Simulation summary

r²SCAN run on tetragonal AgZn₂AlTe₄ (I4̄2m), substitutional gallium on the aluminum site (GaAl), 1 in 4 finished: substitution energy = 0.39 eV
r²SCAN run on C15 TaV₂ (Fd3̄m), substitutional magnesium on the tantalum site (Mg_Ta), 1 in 8 finished: density of states within about 0.4 eV of the Fermi level = 1.091 states/eV per atom
SevenNet-l3i5 (machine-learned potential) run on CsTlK2S2 (Pmn21) finished: volume = 34.3 Å³ per atom
r²SCAN run on tetragonal Mg₄ScTi₃Rh₄Pt₄ (P4̄2m) (remark: doubtful: the cell and its end members may not have kept one structure) finished: energy of mixing from MgScRhPt and MgTiRhPt in the P-42m structure = -2.566 meV/atom
GGA-PBEsol run on hexagonal NbAu₂ (P6/mmm), substitutional titanium on the niobium site (TiNb), 1 in 9 finished: density of states within about 0.4 eV of the Fermi level = 0.353 states/eV per atom
HSE run on BaRhPd2Ga4 (R-3m), (11-20) surface, 6.4 Å film finished: work function = 3.71 eV
rev-vdW-DF2 run on monoclinic Mg₆Pd₅Sn (C2/m) finished: density of states within about 0.4 eV of the Fermi level = 0.353 states/eV per atom
r²SCAN run on monoclinic La₄RuZn₂ (C2/m) finished: density of states within about 0.2 eV of the Fermi level = 0.845 states/eV per atom
HSE run on trigonal Ga₉NAs₈ (P31m) finished: calculated widest gap near the Fermi level = 0.401 eV, calculated gap between filled and empty levels = 0.401 eV
PET-MAD-S 1.6 (machine-learned potential) run on rhombohedral Rb₂K₂ZnP₂ (R3m) finished: volume = 36.2 Å³ per atom
GGA-PBEsol run on Ta2Co (I4/mcm), Li substituting for Co, 1 in 8 finished: substitution energy = 2.59 eV
GGA-PBEsol run on cubic Co₂FeAl (Fm3̄m) finished: density of states within about 0.4 eV of the Fermi level = 0.455 states/eV per atom, spin polarisation near the Fermi level = -4.33 %, largest spin moment on one atom = 2.730 μB; vs expt.: CoFe0.5Al0.5 (Pm-3m): ordered moment 2.68 μB (film, 10 nm, for Fe, 300 K, XMCD sum rules)
MACE-MPA-0 (machine-learned potential) run on orthorhombic MgHf₂Ti₃Ni₆ (Immm) finished: formation energy = -0.38 eV per atom
LDA run on hexagonal Mn₄AlSnC₂ (P6̄m2) (remark: not the ground state) finished: magnetic moment = 0.95 μB per atom
rVV10 run on trigonal RuI₃ (P3̄1m), free-standing 2D crystal, 1 layer finished: magnetic moment = 0.25 μB per atom
r²SCAN run on orthorhombic TaNbNi (Fmmm), substitutional palladium on the nickel site (PdNi), 1 in 12 finished: lattice constant a = 4.870 Å, lattice constant b = 8.705 Å, lattice constant c = 8.874 Å, mean distance from the doped site to its 10 nearest neighbours = 2.657 Å, change in volume per atom = 1.000 %
HSE run on CsMg2Cd2As3 (Pmmm), Ga substituting for Cd, 1 in 8 (remark: doubtful: it includes the strain energy of another functional's geometry) finished: substitution energy = 0.61 eV
r²SCAN run on tetragonal Ca₂CoPt₃Si₄ (P4̄m2), neutral cobalt-on-silicon antisite (CoSi) (site 2 of 3), 30-atom cell, from the pure elements finished: formation energy = 1.30 eV
HSE run on ScIn4AlN6 (P3m1), Ge substituting for In (site 4 of 4), 1 in 16 finished: calculated widest gap near the Fermi level = 1.198 eV, calculated gap between filled and empty levels = 0.000 eV
GGA-PBEsol run on Mg2C3 (C2/m), Au substituting for Mg, 1 in 16 finished: substitution energy = 3.11 eV
GGA-PBEsol run on orthorhombic Yb₅Ag₃ (Fmmm), neutral interstitial nitrogen atom (Nᵢ), 32-atom cell finished: largest shift of a host atom = 0.140 Å
r2SCAN+D3(BJ)-ATM+SOC run on hexagonal Hf₄C₂AsS (P6̄m2) finished: density of states within about 0.4 eV of the Fermi level = 0.325 states/eV per atom
rev-vdW-DF2 run on monoclinic Tl₂SnF₂Br₃Cl (Cm) finished: calculated band gap = 2.09 eV
GGA-PBEsol run on trigonal WSi₄C₅ (P3m1), substitutional germanium on the silicon site (GeSi) (site 2 of 4), 1 in 16 finished: substitution energy = 1.33 eV